{"formula": "monoclinic V2MgO6", "sg": "C2/m", "case": "-2.4% biaxial strain in the (010) plane", "xc": "r2SCANh", "mean atomic volume [Å^3/atom]": 12.3, "experiment": "unstrained V2MgO6 (C2/m): volume = 11.28 Å³/atom (diffraction)"}